- B20 MnSi (space group P213): HSE06 (remark: doubtful) average volume per atom 12.6 Å³ per atom [expt.: volume 11.84 Å³/atom (diffraction)]
- Pb2Si (space group Imma): MACE-MPA-0 (machine-learned potential) (remark: without LO-TO splitting) top zone-centre optical mode 441 1/cm
- Na2PdPtP2S8 (space group Fmmm): r2SCAN+D3(BJ)-ATM ΔHf -0.73 eV per atom
- Hf3N4 (space group R-3m): mBEEF average volume per atom 11.8 Å³ per atom [expt.: Hf3N4 (I-43d): volume 10.75 Å³/atom (diffraction)]
- HfTiPd2Cu2Al2 (space group P-4m2): SCAN ΔHf -0.69 eV per atom
- PtIrSi (space group F-43m): MS-PBEl near-Fermi-level density of states (DOS, window half-width ≈ 0.2 eV) 0.286 states/eV per atom, mean Fermi speed 10.83 10⁵ m/s
- Hf2AuCu (space group P4/mmm): LAK (remark: doubtful: it includes the strain energy of another functional's geometry) ΔHf -0.18 eV per atom
- RbIBr2 (space group R-3m), constrained to the KIBr2 lattice: DD-RSH-CAM calculated VBM–CBM gap 4.59 eV